Simulation summary

Q: What does DFT-PBEsol give for Zn_Al (site 1 of 3) in monoclinic ordered Ga₀.₅Al₀.₅N in Cm (1 in 9) (remark: doubtful)?
A: The total spin magnetic moment of the cell is 0.180 μB and the maximum site-projected spin moment is 0.028 μB.

Task: estimate the WC result for orthorhombic CsKNO₈Br in F222 (remark: doubtful: the average over energy may be far from the value at the Fermi level itself, and can even change the other way).
Answer: DOS within ~0.4 eV of EF 0.635 states/eV per atom

Task: estimate the DFT-PBE result for K_Sr in orthorhombic strontium hafnium oxide (SrHfO₃) in Imma (1 in 6) (remark: doubtful: the moment doesn't fit the electron count, so bands are partly filled on this k-mesh).
Answer: theoretical largest energy gap near the Fermi level 4.082 eV and theoretical energy gap between occupied and unoccupied states 0.000 eV
Experiment gives undoped SrHfO3 (cubic perovskite, Pm-3m) a band gap of 6.1 eV.

Q: What does SevenNet-0 (machine-learned potential) give for ZrTi4N5 in R-3m?
A: The Hill shear modulus is 127.1 GPa, the VRH Young's modulus is 330.1 GPa, the elastic modulus C11 is 435.6 GPa, the elastic modulus C12 is 177.5 GPa, the elastic modulus C13 is 211.9 GPa and the elastic modulus C33 is 379.6 GPa.

Task: estimate the MACE-MPA-0 (machine-learned potential) result for the rhombohedral In₂GaAl₂As₅ (112̄0) surface in R3m (6.2 Å film).
Answer: surface energy 0.52 J m⁻²

Task: estimate the MACE-MPA-0 (machine-learned potential) result for beta-HGaO2 in Pmn21.
Answer: E_f -1.71 eV/atom
In the lab, HGaO2 (Pnma) shows a formation enthalpy of -705.1 kJ/mol, or -1.827 eV/atom (powder, from solubility measurements and heat-capacity entropy).

Q: What does PET-OMAD-S (machine-learned potential) give for ZrTiGe2Si2 in F222 (remark: without LO-TO splitting)?
A: The highest Γ-point phonon frequency is 380 cm⁻¹.

Q: What does r2SCAN+D3(BJ) give for the orthorhombic In₂AlSb₂As (100) surface in Imm2 (8.8 Å film)?
A: The electron affinity χ is 3.85 eV.

Q: What does DFT (r2SCAN) give for Sb_Si (site 1 of 3) in tetragonal ordered Ge₀.₁Si₀.₉ in I4̄ (1 in 27)?
A: The lattice constant a is 8.677 Å, the lattice parameter c is 5.494 Å, the mean dopant–neighbour distance over the 4 closest atoms is 2.575 Å and the lattice volume change on a per-atom basis is 1.651 %.

Q: What does DFT-PBE give for the LiNbO3-type lithium metatantalate (112̄0) surface (10.3 Å film)?
A: The ionization energy is 6.90 eV.

Task: estimate the PET-OMat-S (machine-learned potential) result for GdYGe2 in Amm2 (remark: without LO-TO splitting).
Answer: highest Γ-point phonon frequency 192 cm⁻¹

Q: What does PBEsol0 give for monoclinic Pb₄HfSnSb₂O₁₃ in Cm (remark: doubtful: it includes the strain energy of another functional's geometry)?
A: The alloy formation enthalpy from the Imm2 parent compounds Pb₄Hf₂Sb₂O₁₃ and Pb₄Sn₂Sb₂O₁₃ is 0.400 meV atom⁻¹.

Task: estimate the PBE+D3(BJ) result for Br substituting for Te in ZrTe2 in P-3m1 (under -0.75% of biaxial strain in the (0001) plane, 5.56% Br) (remark: doubtful: the k-mesh, or the interpolation on it, may be too coarse).
Answer: DOS within ~0.4 eV of EF 0.371 states/eV per atom

Q: What does r2SCAN+rVV10+SOC give for a two-dimensional (2D) nanosheet of monoclinic ZrSnS₂Se₂ in P2/m (2 layers)?
A: The theoretical E_gap is 0.00 eV.

Q: What does DFT (r2SCAN) give for a sheet of Sn2SSe3 in P21/m (3 layers) (remark: doubtful)?
A: The electron affinity χ is 5.32 eV.

Q: What does DFT (r2SCAN) give for Cd4S2TeSe in Pm?
A: The mean bond length at the Se site for 4-fold coordination is 2.666 Å and the mean bond length at the Te site for 4-fold coordination is 2.804 Å.

Task: estimate the hybrid DFT (HSE06) result for a neutral Te vacancy (site 1 of 3) in WMoSTe3 in P3m1 (under +2.4% of biaxial strain in the (0001) plane (on the ordered crystal's own axes), 24-atom cell).
Answer: theoretical energy gap between occupied and unoccupied states 0.084 eV

Q: What does PET-OMat-S (machine-learned potential) give for monoclinic Si₆C₃SnGe₂ in Cm?
A: The atomic volume is 16.7 A^3/atom.

Task: estimate the DFT-PBEsol result for a sheet of In3Ga3S3Te2Se.
Answer: mean in-plane stiffness (2D Young's modulus) 59.91 N/m

Task: estimate the DFT-PBEsol result for a neutral Si vacancy (next to 2 Ge, 3 Si and 5 W) in W2GeSi3 in Cmmm (24-atom cell, from the pure elements).
Answer: formation enthalpy 2.50 eV

Q: What does PBE0@PBE give for trigonal InBPSb in P3m1?
A: The theoretical minimum direct band gap is 1.800 eV.

Task: estimate the DFT-PBE result for hexagonal diiron phosphide (remark: doubtful).
Answer: DOS within ~0.4 eV of EF 0.952 states/eV per atom and degree of spin polarisation around EF -40.49 %

Q: What does DFT (LDA) give for the tetragonal RhAl₃ (110) surface in P4/mmm (8.0 Å film)?
A: The work function Φ is 4.73 eV.

Q: What does DFT-PBEsol give for the (100) surface of HfNiSi2 in Pmn21 (3.9 Å film) (remark: doubtful: it includes the strain energy of another functional's geometry)?
A: The surface energy is 1.84 J m⁻².